Calculated properties

HSE06@PBE gives ZrSSe (space group C2/m) a theoretical bandgap of 1.3 eV. In the lab, ZrSSe (alloy, P-3m1) shows a band gap of 1.32 eV (optical absorption).
r²SCAN gives epsilon-hafnium dihydride (space group I4/mmm, #139) a theoretical bandgap of 0.0 eV.
HSE06@PBE predicts that germanium monosulfide (space group R3m, #160) has a theoretical bandgap of 0.3 eV. In the lab, GeS (orthorhombic) shows a band gap of 1.6 eV (indirect).
GW (G₀W₀@PBEsol) predicts that α-AlF3 (space group R-3c) has a theoretical bandgap of 12.2 eV. In the lab, AlF3 (R-3c) shows a band gap of 11.0 eV (approximate value).
GGA-PBE predicts that the (0 1 0) surface plane of alumotantite (aluminum tantalate) (film 16.9 angstroms in thickness) has a theoretical bandgap of 3.3 eV.
HSE06@PBE gives the (100) surface of CsSrBr3 (space group Pnma) (4.2 Å film) a theoretical bandgap of 4.9 eV.
HSE06@PBE gives ordered Cs2Zn0.5Hg0.5Cl4 (space group Pm, #6) a theoretical bandgap of 4.5 eV.
HSE06@PBE predicts that ordered Zn0.25Cd0.75Te (space group P-43m, #215) has a theoretical bandgap of 1.8 eV.
HSE06@PBE gives a sheet of boron nitride (space group P-6m2, #187) (2L) a theoretical bandgap of 5.7 eV. Experimentally, BN (P-6m2) has an optical gap of 5.83 eV (film, 1 layer, UV-vis absorption).
GGA-PBEsol predicts that ordered Zn0.25Cd0.75Te0.75Se0.25 (space group R3m, #160) has a theoretical bandgap of 0.7 eV.
rev-vdW-DF2 gives a sheet of ordered GeS0.5Se0.5 (space group Pmc21, #26) (1-layer-thick film) a theoretical bandgap of 1.3 eV. As measured, bulk GeS0.5Se0.5 (alloy, Pnma) has a band gap of 1.38 eV (polarised absorption and photoreflectance).
GGA-PBE gives ordered Ba0.5Sr0.5ZrO3 (space group Amm2, #38) a theoretical bandgap of 3.2 eV.
HSE06@PBE gives SOD-magnesium oxide a theoretical bandgap of 4.4 eV. As measured, MgO (Fm-3m) has a band gap of 8.0 eV (probably optical gap).
HSE06@PBE gives InGa2Al3Sb6 (space group C2) a theoretical bandgap of 1.0 eV.
PBE+D3 predicts that boehmite (HAlO2) (space group Cmc21, #36) has a theoretical bandgap of 5.5 eV.
GGA-PBEsol predicts that a PbSiC2(11-20) slab (space group R3m, #160) (film 3.4 angstroms in thickness) has a theoretical bandgap of 0.6 eV.
HSE06@PBE gives a KO3Cl phase II(11-20) slab (film 11.4 angstroms in thickness) a theoretical bandgap of 6.7 eV. Experimentally, bulk KO3Cl (P21/m) has a band gap of 8.0 eV (reflection and photoemission yield spectra).
HSE06+D3(BJ) predicts that a wurtzite lithium chloride(11-20) slab (film 11.8 angstroms in thickness) has a theoretical bandgap of 7.2 eV. When bulk LiCl (NaCl structure, Fm-3m) is measured, the band gap is 9.5 eV (approximate value).
GGA-PBEsol predicts that the (110) surface of Mg2CdZnO4 (space group P4mm) (6.6 Å film) has a theoretical bandgap of 1.3 eV.
PBE+D3(BJ) predicts that a sheet of W3S5Te (space group Cm) (1 layer) has a theoretical bandgap of 1.8 eV.
LDA predicts that the (100) surface of Si2CGe (space group Pmn21) (3.4 Å film) has a theoretical bandgap of 0.8 eV.
HSE06@PBE gives a Li2NbBiO6(11-20) slab (space group R-3, #148) (film 5.2 angstroms in thickness) a theoretical bandgap of 2.7 eV.
r²SCAN gives a Ru2Ir(1 0 0) slab (space group Immm, #71) (film 9.5 angstroms in thickness) a theoretical bandgap of 0.0 eV.
HSE gives Al2NP (space group P3m1, #156) a theoretical bandgap of 0.3 eV.